{"compound": "SrBiO2Cl", "space_group": "P21/m", "system": "(010) surface, 6.3 Å film", "method": "LDA", "theoretical minimum direct band gap [eV]": 3.256, "experimental value": "bulk SrBiO2Cl (Cmcm): band gap 3.5 eV (powder)"}
{"compound": "LaCu2P2", "space_group": "I4/mmm", "method": "r2SCAN+SOC", "cell volume per atom [Å³ per atom]": 17.1}
{"compound": "Sn2SiGeTe6", "space_group": "P31m, No. 157", "method": "HSE06", "theoretical electronic band gap [eV]": 0.00}
{"compound": "NiRh3", "space_group": "I4/mmm, No. 139", "system": "neutral point defect Rh(Ni), 32-site supercell", "method": "HSE06", "mean density of states in a window of roughly ±0.4 eV centred on E_F [states/eV per atom]": 0.647, "spin polarization ratio near the Fermi energy [%]": -7.57, "net spin magnetization integrated over the cell [μB]": 14.56, "largest local spin magnetic moment μ_spin [μB]": 1.393}
{"compound": "AgCaSr", "space_group": "I4mm, No. 107", "system": "(1 0 0) slab, 9.5 Å thick", "method": "r2SCAN", "average distance from each atom to its closest neighbor [angstrom]": 3.180, "vertical distance between the film's topmost and bottommost nuclei [angstrom]": 7.782, "closest atom–atom distance [angstrom]": 3.043}
{"compound": "InPt5Ge", "space_group": "P4/mmm, No. 123", "method": "r2SCAN", "mean density of states in a window of roughly ±0.4 eV centred on E_F [states/eV per atom]": 0.427}
{"compound": "Ga5Mn2", "space_group": "P4/mbm, No. 127", "system": "(1 0 0) slab, 13.0 Å thick", "method": "HISS", "remark": "doubtful", "E_vac − E_F [eV]": 4.05}
{"compound": "FeRuBa2O6", "space_group": "Fm-3m, No. 225", "method": "TM", "remark": "not the ground state", "mean density of states in a window of roughly ±0.4 eV centred on E_F [states/eV per atom]": 0.448, "spin polarization ratio near the Fermi energy [%]": 58.25, "largest local spin magnetic moment μ_spin [μB]": 3.728}
{"compound": "SnZn2SiAs4", "space_group": "I-42m, No. 121", "system": "(1 0 0) slab, 11.4 Å thick", "method": "HISS", "electron affinity χ [eV]": 4.66}
{"compound": "CrPd8", "space_group": "I4/mmm", "method": "SOGGA", "remark": "not the ground state", "mean density of states in a window of roughly ±0.2 eV centred on E_F [states/eV per atom]": 1.701, "spin polarization ratio near the Fermi energy [%]": 40.28, "largest local spin magnetic moment μ_spin [μB]": 2.719}
{"compound": "CuIr2Sc4Mg", "space_group": "R-3m, No. 166", "method": "HSE06", "mean density of states in a window of roughly ±0.4 eV centred on E_F [states/eV per atom]": 0.528}
{"compound": "rutile SnO2", "space_group": "P42/mnm", "method": "HSE06", "cell volume per atom [Å³ per atom]": 12.1, "experimental value": "volume 11.91 Å³/atom (diffraction)"}
{"compound": "Al3Zn2LiNi3Sc3", "space_group": "Imm2, No. 44", "method": "vdW-DF2", "E_form [eV atom⁻¹]": -0.49}
{"compound": "In2Ni2Ca", "space_group": "I4/mmm, No. 139", "system": "(1 0 0) slab, 6.5 Å thick", "method": "SevenNet-l3i5 (machine-learned potential)", "surface energy [J/m2]": 0.65}
{"compound": "SnGe12Si3", "space_group": "P3m1, No. 156", "system": "neutral point defect Sn(Ge) (site 3 of 12), 64-atom cell, chemical potentials of the pure elements", "method": "HSE06", "remark": "doubtful: it includes the strain energy of another functional's geometry", "defect formation energy [eV]": 0.30}
{"compound": "LaCu3Ge2", "space_group": "P63/mmc", "system": "(10-10) surface, 10.6 Å film", "method": "vdW-DF3-opt1", "mean density of states in a window of roughly ±0.2 eV centred on E_F [states/eV per atom]": 0.554}
{"compound": "In3Sc2Ca", "space_group": "P4/mmm, No. 123", "system": "(1 1 0) slab, 10.1 Å thick", "method": "PBEsol", "E_vac − E_F [eV]": 3.63}
{"compound": "NiBi2", "space_group": "Pa-3", "system": "(110) surface, 4.6 Å film", "method": "r2SCAN", "remark": "doubtful: the average over energy may be far from the value at the Fermi level itself, and can even change the other way", "mean density of states in a window of roughly ±0.4 eV centred on E_F [states/eV per atom]": 0.531}
{"compound": "NbAsSe5", "space_group": "P2_1/m, No. 11", "system": "2D sheet, 2 layers thick", "method": "HSE06+D3(BJ)", "E_vac − E_F [eV]": 4.84}
{"compound": "Hf2TiTe6", "system": "neutral Ti-on-Te antisite (next to 3 Hf) in a sheet, 27-atom cell, from the pure elements", "method": "rev-vdW-DF2", "remark": "doubtful: it includes the strain energy of another functional's geometry", "defect formation energy [eV]": 3.92}
{"compound": "Fe2CoAl", "space_group": "F-43m", "system": "(110) surface, 9.9 Å film", "method": "PBEsol", "mean density of states in a window of roughly ±0.2 eV centred on E_F [states/eV per atom]": 0.911, "spin polarization ratio near the Fermi energy [%]": -42.36, "largest local spin magnetic moment μ_spin [μB]": 2.564}
{"compound": "Mg3CaBa2", "space_group": "P4/mmm, No. 123", "system": "point defect Sr(Ca), 1-in-4 replacement", "method": "HSE06", "energy of substitution [eV]": 0.02}
{"compound": "Cu2Ag2TeO6", "system": "(010)-oriented film, thickness: approx. 9 Å, indexing: ordered cell", "method": "PBEsol", "remark": "not the ground state; doubtful", "mean density of states in a window of roughly ±0.2 eV centred on E_F [states/eV per atom]": 0.393, "spin polarization ratio near the Fermi energy [%]": -44.66}
{"compound": "Hf5FeSb2", "space_group": "C2/c", "method": "r2SCAN", "mean density of states in a window of roughly ±0.4 eV centred on E_F [states/eV per atom]": 0.878}